Calculated properties

| Formula | Symmetry | System | Method | Theoretical lowest direct bandgap [eV] | experiment |
|---|---|---|---|---|---|
| Cd2Zn3S5(11-20) surface | R3m | slab thickness = 5.9 Å | GGA-PBEsol | 2.270 | - |
| α-cristobalite SiO2(100) surface | P41212 | slab thickness = 10.2 Å | PBE+D3 | 2.195 | bulk SiO2 (P42/mnm): optical gap = 8.75 eV (single crystal, 290 K, optical absorption threshold) |